- NbPt2 (P6/mmm), at 12 GPa: optB88-vdW V/N 15.8 Å³ per atom; vs measured: NbPt2 (Immm) at ambient pressure: volume 15.60 Å³/atom (diffraction)